* corundum-type Ti2O3 in R-3c: PBE formation energy from the elements -2.88 eV/atom; vs expt.: formation enthalpy -1520.9 kJ/mol (β, 298 K)
* AgLuOTe in P4bm: r²SCAN+D4 formation energy from the elements -1.98 eV/atom
* sodium aluminum selenide (NaAlSe2) in I-42d: HSE06 formation energy from the elements -1.19 eV/atom
* NaK2BF6 in Fm-3m: r2SCAN formation energy from the elements -2.85 eV/atom
* cesium cadmium arsenide (CsCd4As3) in P4/mmm: r2SCAN formation energy from the elements -0.37 eV/atom
* potassium sodium silicide (KNaSi2) in C2/c: r2SCAN formation energy from the elements -0.11 eV/atom
* V5C2N3 in I4/mmm, non-spin-polarized: r2SCAN formation energy from the elements -0.92 eV/atom
* thallium technetium oxide (Tl3TcO5) in Pmma: r2SCAN formation energy from the elements -1.17 eV/atom
* Ti2Ga3 intermetallic in P4/m: r2SCAN formation energy from the elements -0.51 eV/atom
* lithium strontium chromium nitride (LiSrCrN3) in P2_1: r2SCAN formation energy from the elements -0.82 eV/atom
* LiBaNbO4 in I-4: r2SCAN formation energy from the elements -2.92 eV/atom
* Tl8Sb3S9 in Cm: r²SCAN+rVV10 formation energy from the elements -0.36 eV/atom
* RbSbBrF3 in P-1: r2SCAN formation energy from the elements -2.37 eV/atom
* barium iron oxide (Ba4Fe4O9) in Pmmm: r²SCAN+U formation energy from the elements -2.24 eV/atom
* Ti2Tc intermetallic in P4/mmm: r2SCAN formation energy from the elements -0.36 eV/atom
* Zr2Cu intermetallic in P-62m: r2SCAN formation energy from the elements -0.01 eV/atom; vs expt.: Zr2Cu (I4/mmm): formation enthalpy -33 kJ/mol (by calorimetry)
* calcium gallium germanide (CaGaGe) in P6_3/mmc: r²SCAN+rVV10 formation energy from the elements -0.63 eV/atom
* barium silicide (Ba2Si) in P6_3/mmc: PBE formation energy from the elements -0.26 eV/atom; vs expt.: Ba2Si (Pnma): formation enthalpy -107 kJ/mol, or -0.371 eV/atom (powder, Knudsen effusion vapour pressures)
* α-BeCl2 in Ibam: r²SCAN+rVV10 formation energy from the elements -1.69 eV/atom; vs expt.: formation enthalpy -494 kJ/mol (SiS2 type)
* RbHSO4 in P1: rev-vdW-DF2 formation energy from the elements -1.60 eV/atom; vs expt.: RbHSO4 (P21/c): formation enthalpy -1159 kJ/mol (single crystal, 298 K)
* SbTeCl in P3m1: r²SCAN+rVV10 formation energy from the elements -0.56 eV/atom
* Al(OH)F2·H2O in P-1: r²SCAN+rVV10 formation energy from the elements -2.22 eV/atom
* Fe2HfN3 in R3m: r2SCAN formation energy from the elements -0.73 eV/atom
* CdHfO3 in R3c: HSE06 formation energy from the elements -2.59 eV/atom
* SrNpS2 in R-3m: r2SCAN formation energy from the elements -2.17 eV/atom
* LaNi2Al5 intermetallic in Immm: r2SCAN formation energy from the elements -0.64 eV/atom
* ThNiPb intermetallic in F-43m: r2SCAN formation energy from the elements -0.57 eV/atom
* sodium palladium platinum hydride (Na2PdPtH6) in Fm-3m: HSE06 formation energy from the elements -0.35 eV/atom
* calcium manganese niobium oxide (Ca2MnNbO6) in P2_1/c: PBE formation energy from the elements -2.63 eV/atom
* cesium lithium silver chloride (Cs2LiAg3Cl6) in C2: r²SCAN+rVV10 formation energy from the elements -1.43 eV/atom
* NbReOs2 in P4/mmm: r2SCAN formation energy from the elements -0.04 eV/atom
* CaBeCO3F2 in Pm: r2SCAN formation energy from the elements -2.86 eV/atom